[DFT-PBEsol] ordered Mg0.6Zn0.4O (C2/m): lowest optical phonon at the zone centre (negative if imaginary) = 126.2 cm⁻¹
[DFT-PBE] PtTe2, sheet: lattice constant a = 4.020 Å, mean distance to the nearest neighbour = 2.705 Å, height between the outermost atoms = 2.780 Å, mean distance from Te to its 3 nearest neighbours = 2.705 Å
[DFT-PBEsol] C1b AuMnSn, v(Sn) (q = 0), periodic cell with 24 atoms: density of states within about 0.4 eV of the Fermi level = 0.389 states/eV per atom, largest spin moment on one atom = 3.959 μB
[DFT-PBE] AlScO3 (C2/m): energy of formation = -3.25 eV/atom
[DFT-PBE] AlInO3 (R32), Sc(In), 1 out of 8: lattice constant a = 5.224 Å, lattice constant c = 13.76 Å, mean distance from the doped site to its 6 nearest neighbours = 2.144 Å, change in volume per atom = -0.673 %
[PBE+D3(BJ)] WSSe (P-3m1), sheet, 2 layers (remark: doubtful): electron affinity = 3.29 eV
[PBE+D3(BJ)] AlBr2N2Nb (Pm), 2D form, 1 layer thick: mean distance to the nearest neighbour = 2.190 Å, height between the outermost atoms = 2.645 Å, lattice constant a = 3.260 Å, lattice constant b = 5.673 Å
[DFT-PBE] ordered Hf0.5Ti0.5O2 (Cm), N(O) (next to 1 Hf and 2 Ti), 6.25% N substitution: lattice constant a = 12.96 Å, lattice constant b = 3.899 Å, lattice constant c = 6.847 Å, mean distance from the doped site to its 3 nearest neighbours = 2.119 Å, change in volume per atom = 1.039 %
[DFT-r2SCAN] AlIn2P2Sb(010) surface (Imm2), 8.6 Å thin film: ionization energy = 4.81 eV
[DFT-PBEsol] hcp Ru (P63/mmc), neutral C interstitial, 36-atom cell: density of states within about 0.4 eV of the Fermi level = 0.774 states/eV per atom
[PBE+D3(BJ)] MoSe2 (P63/mmc), Fe substituting for Mo, under -3% of biaxial strain in the (0001) plane, 1 in 8 (remark: doubtful): net spin moment of the cell = 2 μB
[DFT-PBE] KF (Fm-3m), (001) surface, 8.1 Å film: surface energy = 0.18 J/m2
[WC] aragonite-type lead carbonate(010) surface, 7.7 Å thin film: calculated band gap = 3.33 eV; vs observed: bulk PbCO3 (Pnma): band gap = 4.4 eV
[DFT-PBEsol] InN3Sc2, (001)-oriented film, thickness ≈ 10 Å, indexed as {110} in the underlying cubic cell: ionization energy = 3.81 eV
[DFT-PBE] C2CrNb(11-20) surface (P-6m2), 5.8 Å thin film (remark: doubtful): density of states within about 0.2 eV of the Fermi level = 0.890 states/eV per atom
[DFT-PBEsol] RbAu4In2 (I4/mcm), (101) surface, 15.1 Å film: work function = 3.51 eV
[r2SCAN+D4] antifluorite potassium oxide, Cu(i) (q = 0), 48-atom cell, K-rich growth conditions: defect formation energy = 2.96 eV
[DFT-PBE] Ag3Cl4Li(100) surface (C2/m), 12.8 Å thin film: electron affinity = 4.32 eV
[MACE-MPA-0 (machine-learned potential)] Bi2GeSb2Te7 (P3m1), v(Te) (q = 0) (site 7 of 7), relative to the pure elements, supercell of 48 atoms (remark: doubtful: it includes the strain energy of another functional's geometry): defect formation energy = 1.34 eV
[DFT-PBE] Mg3ZnSn2O8 (R-3m) (remark: doubtful): hole mass (harmonic mean over directions) = 1.948 m_e
[DFT-HSE06] GaN3Sc2(100) surface (Cmc21), 5.4 Å thin film: ionization energy = 3.67 eV
[DFT (LDA)] AsPS3Y4 (P-6m2): density = 4.372 g/cm³, mean distance to the nearest neighbour = 2.688 Å, lattice constant a = 8.067 Å, lattice constant c = 3.758 Å, mean distance from P to its 6 nearest neighbours = 2.993 Å, mean distance from As to its 6 nearest neighbours = 2.992 Å
[DFT-PBE] ordered Ta0.75Nb0.25N (Cmm2): lattice constant a = 5.789 Å, lattice constant b = 5.901 Å, lattice constant c = 5.118 Å
[DFT-PBE] příbramite (copper antimony diselenide), (010) face, 4.0 Å thin film: mean distance to the nearest neighbour = 2.414 Å, distance between the film's outermost nuclei = 2.350 Å, shortest distance between two atoms = 2.367 Å
[HSE06@PBE] indium monosulfide (P63/mmc), 2D form, 3-layer-thick film: ionization energy = 6.43 eV
[SevenNet-l3i5 (machine-learned potential)] CdMgO4Zn2 (Amm2): shear modulus (Hill average) = 27.46 GPa, Young's modulus (Hill average) = 75.66 GPa
[rev-vdW-DF2] CGeSiSn(11-20) surface (P3m1), 5.6 Å thin film: density of states within about 0.2 eV of the Fermi level = 0.371 states/eV per atom
[DFT-PBE] PbSn4Te5 (I4/mmm), (110) surface, 12.9 Å film: mean distance to the nearest neighbour = 3.024 Å, distance between the film's outermost nuclei = 9.941 Å, shortest distance between two atoms = 2.990 Å
[HSE06@PBE] wurtzite gallium nitride(10-10) surface, 8.3 Å thin film: electron affinity = 3.67 eV; vs observed: electron affinity = 4.06 eV ((10-10) face, scanning tunnelling spectroscopy in vacuum)
[DFT-PBE] wurtzite HgSe (P63mc), (11-20) surface, 4.4 Å film: surface energy = 0.07 J/m2
[DFT-PBE] hafnium disulfide, v(S) (q = 0) in a sheet, periodic cell with 36 atoms: work function = 4.89 eV
[DFT-PBEsol] B20 CoSi (P213): lattice constant a = 4.399 Å; vs observed: a = 4.438 Å (B20 (FeSi type))